First-principles data

We ran rigid-ion Morse (force field) on tetragonal barium titanium oxide (-2.4% biaxial strain in the (110) plane) (remark: doubtful) and found that its volume is 12.4 Å³/atom. Experimentally, unstrained BaTiO3 (P4mm) has a volume of 12.85 Å³/atom (diffraction).

We ran PET-OMAD-S (machine-learned potential) on BaPd2Sb (R-3m) and found that its formation energy is -0.76 eV/atom.

When YInSe3 (P3m1) is calculated with r2SCAN+D3(BJ), the formation energy is -1.42 eV/atom.

When MgCd5Se4Te2 (P3m1) is calculated with r²SCAN (remark: without LO-TO splitting), the highest zone-center phonon is 263 cm-1.

We ran optB88-vdW on TeSe2 (C2/m) (+2% uniaxial strain along [001], other dimensions held) (remark: without LO-TO splitting) and found that its highest zone-center phonon is 176 cm-1.

When AcAlF6 (R-3m) (at 8 GPa) is calculated with HSE06+BSE, the refractive index at 589 nm with excitons is 1.609.

When Ga5AlSb5As (P3m1) is calculated with HSE06, the calculated smallest direct gap is 0.531 eV and the hole mass (harmonic mean over directions) is 0.129 m_e.

When MgGe2S2Se (Immm) is calculated with PBEsol, the volume is 19.6 Å³/atom.

We ran PET-MAD-S 1.6 (machine-learned potential) on MgInAlTe4 (I-4) and found that its bulk modulus is 26 GPa.

When InGa5B2As8 (R3m) is calculated with PBEsol (remark: without LO-TO splitting), the highest zone-center phonon is 625 cm-1.

We ran r²SCAN on Na2ThSb2 (P-3m1) and found that its calculated band gap is 1.20 eV.

We ran PBEsol on Ca2Zn4B4ON (Cmmm) and found that its density of states within about 0.4 eV of the Fermi level is 0.231 states/eV per atom, its shear modulus (Hill average) is 76.27 GPa, its Young's modulus (Hill average) is 188.6 GPa, its Poisson's ratio (Hill average) is 0.236, its longitudinal speed of sound in a polycrystal is 6.776 km/s and its transverse speed of sound in a polycrystal is 3.981 km/s.

We ran PBEsol on MgTa2Se6 (Imm2) and found that its volume is 24.3 Å³/atom.

We ran PBEsol on Ir4P4Te3S (R3) and found that its mean electronic relative permittivity is 17.55 and its long-wavelength refractive index (mean over directions) is 4.190.

We ran SevenNet-l3i5 (machine-learned potential) on ScZrGa (P4/nmm) (remark: doubtful: it relaxed to a cell whose proportions differ from the given one's by over 8%) and found that its shear modulus (Hill average) is 20.16 GPa, its Young's modulus (Hill average) is 55.60 GPa, its elastic constant C11 is 99.34 GPa, its elastic constant C12 is 63.17 GPa, its elastic constant C13 is 70.43 GPa and its elastic constant C33 is 83.26 GPa.

We ran PBEsol on ordered Cd0.6Mg0.4S (I-4m2) and found that its formation energy is -0.95 eV/atom.

We ran PBEsol on Ir3In (Pm-3m) (on the lattice of Pt3In) (remark: without LO-TO splitting) and found that its highest zone-center phonon is 184 cm-1.

We ran LDA on TiPtCuIn (F-43m) (on the lattice of TiNiCuIn) and found that its density of states within about 0.2 eV of the Fermi level is 0.359 states/eV per atom and its mean Fermi velocity is 2.856 10⁵ m/s.

When 3R-silver indium oxide (+1.6% biaxial strain in the (11-20) plane) is calculated with M08-SO, the calculated smallest direct gap is 5.195 eV. In experiments on unstrained AgInO2 (3-layer polytype, R-3m), the smallest direct gap is 3.0 eV (powder, diffuse reflectance).

When Ni3S (Cmcm) is calculated with r²SCAN, the bulk modulus is 148 GPa.

We ran r²SCAN on ordered ScTe0.5S0.5 (R-3m) and found that its resistivity from phonons at 300 K (in the basal plane) is 51.28 μΩ cm, its resistivity from phonons at 300 K (along c) is 257.9 μΩ cm, its electron-phonon coupling constant λ is 0.341 and its electrons' mean free path at 300 K is 6.984 nm.

We ran PET-OMAD-S+D3(BJ) (machine-learned potential) on Ga5AlN6 (P3m1) and found that its mean lattice thermal conductivity at 300 K is 153.4 W/(m K), its lattice thermal conductivity across the c axis at 300 K is 176.1 W/(m K), its lattice thermal conductivity along the c axis at 300 K is 108.2 W/(m K) and its mean lattice thermal conductivity at 300 K with a single isotope of each element is 172.2 W/(m K).

When Cs2InGaH4 (Amm2) is calculated with PET-OMAD-S+D3(BJ) (machine-learned potential), the formation energy is -0.24 eV/atom.

When Ag4Zn (Immm) is calculated with PBEsol, the density of states within about 0.2 eV of the Fermi level is 0.288 states/eV per atom, the shear modulus (Hill average) is 26.41 GPa, the Young's modulus (Hill average) is 73.68 GPa, the Poisson's ratio (Hill average) is 0.395, the longitudinal speed of sound in a polycrystal is 3.859 km/s and the transverse speed of sound in a polycrystal is 1.607 km/s.

We ran HSE06 on KNaLiAlH6 (F-43m) and found that its calculated band gap is 3.58 eV.

We ran PBEsol on CaCoRuGe2 (I-4m2) and found that its density of states within about 0.2 eV of the Fermi level is 0.586 states/eV per atom, its shear modulus (Hill average) is 56.88 GPa, its Young's modulus (Hill average) is 146.0 GPa, its elastic constant C11 is 184.1 GPa, its elastic constant C12 is 79.97 GPa and its elastic constant C13 is 80.13 GPa.

We ran HSE06 on BaSrBiBr (R-3m) and found that its volume is 42.4 Å³/atom.

We ran PBEsol on Hf2TiNbN4 (P3m1) and found that its formation energy is -1.67 eV/atom.

We ran GFN1-xTB (tight binding) on ordered Ge0.25Si0.75 (P2/m) (-0.5% biaxial strain in the (010) plane) (remark: without LO-TO splitting) and found that its highest zone-center phonon is 449 cm-1. As measured, Ge0.25Si0.75 (diamond-type random alloy, Fd-3m) has a highest zone-centre phonon of 502 cm⁻¹ (film, 300 K, Raman scattering).

When A15 Nb3Au (+1% biaxial strain in the (110) plane) is calculated with vdW-DF3-opt2, the calculated band gap is 0.00 eV. Measurements on unstrained Nb3Au (A15, Pm-3n) find a band gap of 0 eV (a metal, no gap).

When CoBi2O6 (P-31m) is calculated with PBEsol, the volume is 12.3 Å³/atom.

We ran PBEsol on Al3B2As4Sb (R3m) and found that its density of states within about 0.2 eV of the Fermi level is 0.119 states/eV per atom.